Task: estimate the DFT (r2SCAN) result for the (11-20) surface of Al2GaN2P (#156) (d_slab = 6.7 Å).
Answer: CBM depth below vacuum 3.84 eV

Q: What does PBEsol+D3(BJ) give for the (001) surface of RbSnCl2I (P21/m) (8.2 Å film) (remark: doubtful: the cell's symmetry or starting geometry may have kept it from a lower structure)?
A: The calculated bandgap energy is 2.21 eV.

When AlHO4Sr3 (I4/mcm) is measured, a = 6.756, c = 11.157 Å (powder diffraction).
Q: What does DFT (r2SCAN) give for AlHO4Sr3 (#140)?
A: The unit-cell parameter a is 6.735 Å and the c lattice constant is 11.18 Å.

Q: What does DFT (r2SCAN) give for a neutral Sc-on-Bi antisite (site 2 of 2) in NaScBi2O6 (R3) (30-atom cell) (remark: doubtful)?
A: The calculated largest gap near EF is 2.165 eV.

Q: What does DFT-PBEsol give for the (100) surface of Al2AsP (#31) (d_slab = 7.9 Å)?
A: The ionisation energy is 5.69 eV.

Q: What does BEEF-vdW give for the (110) surface of Hf3MgN (#63) (d_slab = 6.3 Å)?
A: The work function φ is 3.56 eV.

Q: What does r2SCAN+rVV10 give for Mn substituting for Mo in beta-MoGe2 (I4/mmm) (1 in 9)?
A: The substitutional energy is 1.10 eV.

Task: estimate the PET-OMat-S (machine-learned potential) result for a neutral vacancy on the Co sublattice (site 2 of 3) in B4Co3Fe (#6) (32-atom cell, μi = μi(pure element)).
Answer: defect formation enthalpy ΔHf 1.63 eV

Task: estimate the DFT (r2SCAN) result for MnFe4 (R-3m).
Answer: calculated bandgap energy 0.00 eV

Q: What does DFT (r2SCAN) give for Sn substituting for Si in Ge5Si (R32) (1 in 8)?
A: The calculated largest gap near EF is 0.276 eV and the calculated E_gap (HOMO-LUMO) is 0.276 eV.

Task: estimate the DFT (LDA) result for the (110) surface of Ca2InPd (#123) (d_slab = 5.0 Å).
Answer: work function φ 3.24 eV

Q: What does hybrid DFT (HSE06) give for La3NiCu3 (C2/m) (remark: doubtful: it includes the strain energy of another functional's geometry)?
A: The formation enthalpy is -0.22 eV/atom.

Q: What does DFT (LDA) give for Mo4S2SeTe5 (#8)?
A: The mean atomic volume is 21.8 Å³ per atom.

Q: What does hybrid DFT (HSE06) give for a neutral Zr antisite on the W site (site 2 of 2) in N4W3Zr3 (#5) (supercell size: 30 atoms)?
A: The density of states within about 0.4 eV of the Fermi energy is 0.302 states/eV per atom.

Task: estimate the DFT-PBEsol result for a neutral vacancy on the S sublattice (next to 2 Co and 2 Cu) in Co3Cu3S8 (#166) (supercell size: 28 atoms).
Answer: density of states within about 0.4 eV of the Fermi energy 0.535 states/eV per atom

Q: What does r2SCAN+D3(BJ)-ATM+SOC give for CaGe3Rh6Sb (#187)?
A: The density of states within about 0.4 eV of the Fermi energy is 0.380 states/eV per atom.

Task: estimate the optB88-vdW result for the (110) surface of Ag4Ba3La (#123) (d_slab = 8.3 Å) (remark: doubtful: it includes the strain energy of another functional's geometry).
Answer: E_surf 0.76 J/m^2

Task: estimate the DFT-PBEsol result for the (010) surface of Cs2K2OsO4 (C2/m) (12.8 Å film).
Answer: magnetic moment per atom 0.22 μ_B/atom

Task: estimate the HISS result for the (110) surface of CaPtAl4 (Cmcm) (4.0 Å film).
Answer: work function φ 3.79 eV

Task: estimate the hybrid DFT (HSE06) result for güggenite (Cu2MgO3).
Answer: density of states within about 0.4 eV of the Fermi energy 0.232 states/eV per atom

Task: estimate the DFT (r2SCAN) result for a neutral vacancy on the I sublattice (site 2 of 2) in BrI2La (#11) (supercell size: 32 atoms).
Answer: mean outward displacement of first-shell atoms from the defect site -0.053 Å and maximum host-atom displacement 0.232 Å

Task: estimate the HSE06+D3 result for a sheet of Mo2SSe2Te (Cm) (4 layers).
Answer: calculated bandgap energy 1.13 eV

Q: What does r2SCAN-L give for Ge2Ni6Si2Ti (#38) (remark: doubtful: it includes the strain energy of another functional's geometry)?
A: The formation enthalpy is -0.42 eV/atom.

Task: estimate the sX-LDA result for a neutral vacancy on the Al sublattice (next to 2 As and 2 P) in Al2AsInP2 (#8) (supercell size: 36 atoms) (remark: doubtful: the moment doesn't fit the electron count, so bands are partly filled on this k-mesh).
Answer: calculated largest gap near EF 0.864 eV, calculated E_gap (HOMO-LUMO) 0.000 eV, net μ_spin per cell 1.999 μB and maximum site-projected spin moment 0.339 μB

Task: estimate the DFT (r2SCAN) result for a neutral vacancy on the In sublattice in InNi9Sn2 (#123) (supercell size: 48 atoms).
Answer: density of states within about 0.4 eV of the Fermi energy 0.754 states/eV per atom, spin polarization near EF -37.46 %, net μ_spin per cell 7.804 μB and maximum site-projected spin moment 0.536 μB

Task: estimate the SevenNet-0+D3(BJ) (machine-learned potential) result for BaAl2O4 (C2) (remark: doubtful: the cell is unstable against strain in DFT).
Answer: bulk elastic modulus 87 GPa

Task: estimate the DFT-PBEsol result for Ge4SSn2Te5 (#8) (remark: doubtful: the cells may differ in a second way, such as a distortion that only some of them made, so their differences needn't come from the stated change).
Answer: unit-cell parameter a 7.261 Å and length of lattice vector b 4.188 Å

In experiments on Al0.40Ga0.60As (alloy, F-43m), the band gap is 1.92 eV (film, 296 K, band-edge photoluminescence peak energy, composition by AES).
Q: What does hybrid DFT (HSE06) give for Al2As5Ga3 (#8)?
A: The calculated largest gap near EF is 1.944 eV and the calculated E_gap (HOMO-LUMO) is 1.944 eV.

Task: estimate the HSEsol+SOC result for InAl4P4As (Imm2) (remark: doubtful).
Answer: reciprocal of the direction-averaged inverse hole effective mass 0.344 m_0

Q: What does DFT (r2SCAN) give for MnMoPtNi (Pmmm) (remark: doubtful)?
A: The density of states within about 0.4 eV of the Fermi energy is 0.642 states/eV per atom, the spin polarization near EF is -18.07 % and the maximum site-projected spin moment is 2.870 μB.

Q: What does DFT (r2SCAN) give for substitutional Co on the Pd site in BaPdZn2 (#63) (site fraction 1/8)?
A: The density of states within about 0.4 eV of the Fermi energy is 0.508 states/eV per atom.

Q: What does HISS+SOC give for the (010) surface of LiSSb (#11) (d_slab = 6.5 Å) (remark: doubtful: it includes the strain energy of another functional's geometry)?
A: The E_surf is 0.55 J/m^2.